Simulation summary

LiNbO3-type magnesium metasilicate by rigid-ion Morse (force field) (remark: without LO-TO splitting) => ω_max(Γ) 950 cm^-1 [measured: MgSiO3 (R-3): highest zone-centre phonon = 802 cm⁻¹ (powder, 293 K, Raman spectroscopy)]
SnGeSi4P8 in Pm, on the lattice of SnGeSi4As8 by r2SCAN+D3(BJ) => electronic density of states near the Fermi level (within about 0.4 eV) 0.234 states/eV per atom